Formula, Space group, System, Theory, Remark, Result, experiment
ordered AlTe₀.₅Se₀.₅, -, "Sb_Se center in a sheet, on 1 of 9 sublattice sites", WC, -, net spin magnetic moment per cell 0.995 μ_B; largest on-site spin moment 0.184 μ_B, -
rhombohedral elemental bismuth, "R3̄m, rhombohedral", "(0001) facet, d_slab = 3.9 Å", r2SCAN, -, E_vac − E_VBM 4.83 eV, -
ruthenium iridium silicide RuIrSi₄, "R3̄m, rhombohedral", "(112̄0) facet, d_slab = 5.7 Å", PET-OMat-S (machine-learned potential), -, surface energy γ 1.26 J m-2, -
Ga3PAs2, Imm2, "(100) surface, 4.0 Å film", PBE0@PBE, -, E_vac − E_CBM 3.00 eV, -
ordered SnS₁.₅Se₀.₅, "Pmn2₁, orthorhombic", "2D sheet, 1L nanosheet", HSE06@PBE, -, computed minimum direct band gap 1.855 eV, -
arsenic(III) selenide, "C2/m, monoclinic", "2D sheet, 3 layers thick", PBE+D3(BJ), -, E_vac − E_VBM 5.13 eV, -
Pb2ZrTiO6, Pmm2, "P substituting for O (next to 2 Zr), 8.33% P", MS2, doubtful, net spin magnetic moment per cell 0.998 μ_B, -
ordered InAs₀.₄Sb₀.₆, "R3m, rhombohedral", -, r2SCAN, -, lattice parameter a 4.515 Å; c 55.26 Å; ρ 5.561 g cm⁻³; mean nearest-neighbor separation 2.732 Å; shortest interatomic contact 2.646 Å, -
ZrCl4, P-1, "Se substituting for Cl (1-fold site), 1 in 24", rev-vdW-DF2, doubtful: it relaxed to a cell whose proportions differ from the given one's by over 8%, computed widest gap in the density of states around EF 1.766 eV; computed energy gap between occupied and unoccupied states 0.286 eV, -
GeS₄Zn₂, "I4̄2m, tetragonal", "(101) facet, d_slab = 4.7 Å", LDA, -, mean nearest-neighbor separation 2.193 Å; vertical distance between the film's topmost and bottommost nuclei 3.533 Å; shortest interatomic contact 2.171 Å, -
fcc Ca, Fm-3m, -, MEAM (force field), -, volume 43.4 Å^3/atom, "volume 43.93 Å³/atom (298 K, diffraction)"
Al₂CTe, "R3m, rhombohedral", -, HSE06, "doubtful: the step to a band edge, which was taken from another method's bands, may not hold here", computed widest gap in the density of states around EF 0.377 eV; computed energy gap between occupied and unoccupied states 0.377 eV, -
LiZn intermetallic, -, "film, in (111) orientation,, thickness ≈ 14 Å, Pd substituted for the outermost Li", PBEsol, doubtful, D(E) averaged from about 0.2 eV below to about 0.2 eV above EF 0.309 states/eV per atom, -
face-centered cubic cadmium metal, -, -, PBEsol, -, computed energy gap 0.00 eV, "Cd (P63/mmc): band gap 0 eV (a metal, no gap)"
barium tritelluride, "P4̄2₁m, tetragonal", "(100) facet, d_slab = 15.8 Å", r²SCAN+rVV10, -, E_vac − E_CBM 4.09 eV, -
ruthenium nickel silicide RuNiSi₄, "C2/m, monoclinic", -, r2SCAN, -, D(E) averaged from about 0.4 eV below to about 0.4 eV above EF 0.248 states/eV per atom, -
IrCuAl₄ intermetallic, "I422, tetragonal", -, PBE, -, E_f -0.43 eV/atom, -
bismuth(III) telluride, "R3̄m, rhombohedral", "2D sheet, 2 layers thick", HSE06@PBE, -, E_vac − E_CBM 4.25 eV, Bi2Te3 (R-3m): electron affinity 5.2 eV
Cs2TiCl3Br3, R3m, "(11-20) surface, 3.7 Å film", PBEsol, -, E_vac − E_CBM 4.45 eV, -
CdSSeZn, "R3m, rhombohedral", "V_Zn× center, 28-site supercell", PBEsol, -, average nearest-neighbor outward relaxation at the defect site -0.095 Å; maximum host-atom displacement 0.176 Å, -
tantalum lead sulfide TaPbS₂, "P6₃/mmc, hexagonal", "As_Pb center, on 1 of 8 sublattice sites", PBEsol, "doubtful: the cells may differ in a second way, such as a distortion that only some of them made, so their differences needn't come from the stated change", average nearest-neighbor distance at the 2-coordinate dopant site 2.770 Å, -
elemental iron, "Fm3̄m, cubic", -, SevenNet-0 (machine-learned potential), -, volume 10.7 Å^3/atom, "Fe (Im-3m): volume 11.64 Å³/atom (10 K, diffraction)"
Al₂CNZr₄, "P3̄m1, trigonal", "H_C center, on 1 of 4 sublattice sites", PBEsol, -, lattice parameter a 3.248 Å; c 14.40 Å; average nearest-neighbor distance at the 6-coordinate dopant site 2.353 Å; volume change per atom -0.698 %, -
eta-AuSn₄, "Ccce, orthorhombic", "(110) facet, d_slab = 11.6 Å", PBE, -, mean nearest-neighbor separation 2.847 Å; vertical distance between the film's topmost and bottommost nuclei 10.58 Å; shortest interatomic contact 2.791 Å, -
rock-salt rubidium chloride, "Fm3̄m, cubic", "(001) facet, d_slab = 13.1 Å", r²SCAN+D3(BJ), -, E_vac − E_CBM 0.78 eV, "RbCl (Fm-3m): electron affinity 0.5 eV (film, photoelectric yield with synchrotron radiation)"
BCs₂GaSe₆, "P2₁, monoclinic", -, PBE, -, E_f -0.69 eV/atom, -
ordered Ga₂Te₂.₅S₀.₅, "P1, triclinic", -, PET-OMAD-S (machine-learned potential), -, GH 19.31 GPa; polycrystalline Young's modulus (Hill) 46.64 GPa; maximum zone-centre vibrational frequency of the computational cell 286.9 1/cm; mixing energy relative to Ga₂S₃ and Ga₂Te₃ in the Cc structure 21.95 meV per atom; Poisson's ratio νH in the Hill approximation 0.207; longitudinal sound speed in the polycrystalline material 3.114 km s⁻¹, -
cobalt copper silicide CoCuSi₄, "R3̄m, rhombohedral", "(112̄0) facet, d_slab = 3.9 Å", PBEsol, -, D(E) averaged from about 0.2 eV below to about 0.2 eV above EF 0.392 states/eV per atom, -
rock-salt hafnium monocarbide, -, "V_C× center, 32-site supercell", r2SCAN, -, D(E) averaged from about 0.4 eV below to about 0.4 eV above EF 0.163 states/eV per atom, -
Y3InP3N, P4/mmm, -, r2SCAN, -, E_f -1.16 eV/atom, -
Cd₂HgSeTe₂, "I4̄m2, tetragonal", -, MACE-MPA-0 (machine-learned potential), -, E_f -0.43 eV/atom, -
MnZn intermetallic, "Pm3̄m, cubic", "(110) facet, d_slab = 4.2 Å", PBEsol, -, workfunction 4.47 eV, -